Computed values

At the r2SCAN+rVV10 level, PbCd2Se3 (lead cadmium selenide) in C2/c shows a volume per atom of 25 A^3/atom.

At the HSE06 hybrid DFT level, the ilmenite-type sodium manganese trichloride(10-11) surface (t_film = 5.4 Å) shows a surface energy per unit area of 0.2 J/m^2.

According to GGA-PBEsol, the Ca2H3Br(11-20) surface in P-3m1 (t_film = 11.6 Å) has an ionisation energy of 3.3 eV.

At the HSE06 hybrid DFT level, the L12 PdCu3(311) surface (t_film = 6.6 Å) (remark: doubtful) shows a N(E) within ~0.2 eV of EF of 0.257 states/eV per atom.

At the rVV10 level, a (001)-oriented surface of Fe-Pt compound FePt2 in I4/mmm (t_film = 11.3 Å) (remark: doubtful: it includes the strain energy of another functional's geometry) shows a surface energy per unit area of 1.6 J/m^2.

At the r2SCAN meta-GGA level, neutral helium at an interstitial site in Ti-Mn compound TiMn2 in Fd-3m (24-site supercell) (remark: doubtful: the cells may be in different spin or electronic states, so their differences needn't come from the stated change) shows a N(E) within ~0.4 eV of EF of 0.718 states/eV per atom, a spin polarisation in the vicinity of the Fermi level of 35.93 %, a net μ_spin per cell of 19.04 μ_B and a largest atomic spin magnetic moment of 2.251 μ_B.

According to HSE06 hybrid DFT, a sheet of PbClI in P3m1 (4 layers) (remark: doubtful) has a conduction band minimum below the vacuum level of 3.6 eV.

At the MACE-MPA-0 (machine-learned potential) level, iron trigallide in P42/mnm shows a ΔHf of -0.2 eV atom⁻¹. When FeGa3 (P42/mnm) is measured, the formation enthalpy is -99.2 kJ/mol (powder, 298 K, direct synthesis calorimetry).

At the r2SCAN meta-GGA level, Au3InSbBi in P21/m (remark: doubtful: it includes the strain energy of another functional's geometry) shows a ΔHf of 0.0 eV atom⁻¹.

At the DFT-LDA level, manganese(II) oxide in P-62m (remark: doubtful) shows a spin polarisation in the vicinity of the Fermi level of 17.86 %.

At the PBEsol+D3 level, InGa5TeSe5 in Cm shows an average electron effective mass of 0.11 m_0.

At the GGA-PBEsol level, Co2Pt2NiAl in P4mm shows an elastic constant C13 of 190.5 GPa, an elastic constant C33 of 254.9 GPa, an elastic constant C44 of 149.7 GPa, a largest atomic spin magnetic moment of 1.874 μ_B, a Poisson's ratio from the Hill-averaged bulk and shear moduli of 0.301 and a polycrystalline longitudinal sound velocity of 5.214 km/s.